Calculated properties

Q: What does LDA give for BeMg3S4 (I-42m)?
A: The hole effective mass (harmonic mean over directions) is 0.615 m₀.

Task: estimate the r2SCAN result for CuCdAlSe3 (Cm, monoclinic).
Answer: mean atomic volume 23.8 Å3/atom

Q: What does EAM (force field) give for NiAgCu6 (Pmm2, orthorhombic)?
A: The mean atomic volume is 12.7 Å3/atom.

Q: What does PBEsol give for Hf3BN2 (Immm)?
A: The mean atomic volume is 12.1 Å3/atom.

Q: What does v2-sregTM give for NbW3S2Se6 (P-6m2, hexagonal)?
A: The near-Fermi-level density of states (DOS, window half-width ≈ 0.4 eV) is 0.198 states/eV per atom.

Task: estimate the mBJ result for MgZnMo2O8 (P2, monoclinic) (shear strain of +1.5% between the [010] and [001] directions) (remark: doubtful: the differences between the cells may be largely numerical noise or rounding).
Answer: electron effective mass m* 1.94 m₀

Task: estimate the r²SCAN0 result for ScGaNb2O8 (P-1, triclinic) (biaxially strained by +4.5% in the (010) plane, cell otherwise fixed).
Answer: theoretical E_gap 5.41 eV

Q: What does PBEsol give for VCo2Si3 (R3m, rhombohedral)?
A: The near-Fermi-level density of states (DOS, window half-width ≈ 0.2 eV) is 0.461 states/eV per atom.

Q: What does HSE06 give for zinc fluorotitanate (Fm-3m, cubic) (P = 4 GPa)?
A: The unit-cell parameter a is 7.694 Å, the density ρ is 3.314 g/cm^3, the mean nearest-neighbour distance is 1.870 Å, the shortest Zn–neighbor distance in the first coordination shell is 1.995 Å, the maximum first-shell Zn–neighbour separation r_max is 1.995 Å and the volumetric change is -3.877 %.

Task: estimate the AM05 result for Mg5Pt6Al (Immm, orthorhombic).
Answer: near-Fermi-level density of states (DOS, window half-width ≈ 0.4 eV) 0.231 states/eV per atom

Q: What does optB88-vdW give for C12H32N2S9 (C2, monoclinic)?
A: The formation energy from the elements is -0.21 eV per atom.

Task: estimate the HSE06 result for Cs3K2AuSb2 (R-3m, rhombohedral) (cell parameters taken from Cs3K2AuAs2).
Answer: theoretical minimum direct band gap 1.899 eV

Q: What does HSEsol give for potassium hexabromostannate(IV) (I4/m, tetragonal) (cell parameters taken from K2GeBr6)?
A: The theoretical minimum direct band gap is 2.671 eV and the 50th-percentile optical transition energy is 8.966 eV.

Task: estimate the r2SCAN result for CoPdS2 (P-6m2, hexagonal).
Answer: Debye temperature from elastic constants 364.0 K

Task: estimate the PBEsol result for HfCo2Sn (Fm-3m) (on the lattice of TiCo2Sn).
Answer: mean nearest-neighbour distance 2.601 Å and mean bond length between the Hf site and its 8 nearest neighbours 2.601 Å

Task: estimate the HSE06 result for Re3Fe7Ni2Pd2 (P4mm, tetragonal).
Answer: magnetization M 1.64 μB per atom

Q: What does PBEsol give for In2SnN (P6_3/mmc, hexagonal)?
A: The mean atomic volume is 19.7 Å3/atom.

Task: estimate the LDA result for Ba2Sr2Zn (I4/mmm, tetragonal) (+0.75% uniaxial strain parallel to [100]).
Answer: near-Fermi-level density of states (DOS, window half-width ≈ 0.2 eV) 1.228 states/eV per atom

Q: What does rVV10 give for Cr2OTeI2 (Pmmn) (at 1 GPa)?
A: The magnetization M is 0.78 μB per atom.

Q: What does MACE-MPA-0 (machine-learned potential) give for SrCaTi4O8 (Amm2, orthorhombic)?
A: The bulk modulus B0 is 178 GPa.

Task: estimate the HSE06 result for Al6Si5 (R-3c, rhombohedral) (remark: doubtful: it includes the strain energy of another functional's geometry).
Answer: formation energy from the elements 0.11 eV per atom

Q: What does r2SCAN give for Pb5Si10C (P3m1, trigonal)?
A: The density ρ is 5.615 g/cm^3, the mean nearest-neighbour distance is 2.409 Å, the unit-cell parameter a is 3.878 Å, the unit-cell edge length c is 30.18 Å and the mean bond length between the Pb site and its 4 nearest neighbours is 2.964 Å.

Q: What does rev-vdW-DF2 give for ReTi2S2Se4 (P3m1, trigonal)?
A: The formation energy from the elements is -0.79 eV per atom.

Q: What does PBE0 give for SnPt3S8 (C2/m, monoclinic) (biaxially strained by +2.4% in the (100) plane, cell otherwise fixed)?
A: The theoretical E_gap is 2.06 eV.

Task: estimate the r2SCAN result for Sc3InS6 (Cmc2_1, orthorhombic).
Answer: mean atomic volume 20.7 Å3/atom

Q: What does PBEsol give for bismuth oxytelluride (I4/mmm, tetragonal) (shear strain of +4.5% between the [100] and [001] directions)?
A: The near-Fermi-level density of states (DOS, window half-width ≈ 0.2 eV) is 0.055 states/eV per atom, the E_strain is 4.083 meV per atom and the shearing stress is 1.457 GPa.

Task: estimate the BEEF-vdW result for In2Ga2BAs5 (C2, monoclinic) (remark: doubtful: it includes the strain energy of another functional's geometry).
Answer: formation energy from the elements -0.04 eV per atom

Task: estimate the GAM result for Ti2TaNbNi2Al10 (I4/mmm, tetragonal).
Answer: magnetization M 0.14 μB per atom

Q: What does PBEsol give for BaCoO2H (P4/mmm, tetragonal)?
A: The mean atomic volume is 11.3 Å3/atom.

Measurements on unstrained Bi4Se3 (R-3m) find a volume of 30.08 Å³/atom (diffraction).
Q: What does GFN1-xTB (tight binding) give for laitakarite (Bi4Se3) (-1.2% uniaxial strain parallel to [11-20])?
A: The mean atomic volume is 27.4 Å3/atom.

Task: estimate the MS0 result for In3Al3P4As2 (P3m1).
Answer: hole effective mass (harmonic mean over directions) 0.276 m₀

Task: estimate the r2SCAN result for Sc2S2Se (R-3m, rhombohedral) (remark: doubtful: it includes the strain energy of another functional's geometry).
Answer: formation energy from the elements -2.06 eV per atom